Calculated properties

Formula, Space group, Theory, Result, expt.
LiPF₆ (lithium hexafluorophosphate), No. 149, DFT-r2SCAN, formation enthalpy -2.94 eV per atom, LiPF6 (R-3): formation enthalpy = -2296 kJ/mol (298.15 K)
Li₃MgNi₂O₆, No. 12, r2SCAN+U, formation enthalpy -1.77 eV per atom, -
Mn(SeO₃)₂ (manganese(IV) selenite), No. 14, r2SCAN+U, formation enthalpy -1.21 eV per atom, -
AsKPt, No. 193, DFT-r2SCAN, formation enthalpy -0.58 eV per atom, -
SrTmCuTe3, Cmcm, DFT-PBE, formation enthalpy -1.18 eV per atom, -
AgKSe, No. 62, r2SCAN+rVV10, density 5.14 g cm⁻³; atomization energy per atom 3.05 eV per atom, "AgKSe (PbFCl type, P4/nmm): density = 4.84 g/cm³ (X-ray density, X-ray diffraction)"
AgBa₂GaO₄, No. 123, DFT-r2SCAN, net spin moment 0.00 Bohr magnetons per atom, -
HfP2, Pnma, r2SCAN+rVV10, formation enthalpy -1.04 eV per atom, -
Al₂CuN₄P, No. 62, DFT-HSE06, theoretical Eg^dir 4.19 eV, -
CdHg₂Te₄Tl₂, No. 15, r2SCAN+rVV10, formation enthalpy -0.31 eV per atom, -
Bi₂CdSr, No. 139, DFT-r2SCAN, formation enthalpy -0.58 eV per atom, -
Si3H3OBr7·H2O, P1, r2SCAN+D4, volume per atom 24.6 Å³/atom, -
MnO₂₀Ta₂Ti₇, No. 65, r2SCAN+U, maximum magnetic moment on an individual atom 4.09 μB; saturation magnetic polarisation Js 0.00 T; energy advantage of parallel spin alignment over the best alternative arrangement -9 meV per magnetic atom, -
InLuOs₂, No. 225, DFT-r2SCAN, formation enthalpy 0.17 eV per atom, -
Cl₁₁Li₇Ni₂, No. 12, r2SCAN+U, volume per atom 18.9 Å³/atom, -
CoO₃Rb₂, No. 12, r2SCAN+U, density 3.93 g cm⁻³; formation energy ΔEcp relative to the most competing phases 26 meV per atom, -